DFT results

cubic tantalum nickel silicide TaNiSi (F-43m) by PBEsol => mean atomic volume 15 Å^3/atom
orthorhombic cadmium zinc telluride Cd3Zn2Te5 (Imm2) by r2SCAN => mean atomic volume 32 Å^3/atom
antiperovskite Sc3InN by PBE => mean atomic volume 18 Å^3/atom; vs measured: volume 17.60 Å³/atom (diffraction)
orthorhombic Pb2Si2Ge3C (Fmm2) by PET-OMat-S (machine-learned potential) => mean atomic volume 24 Å^3/atom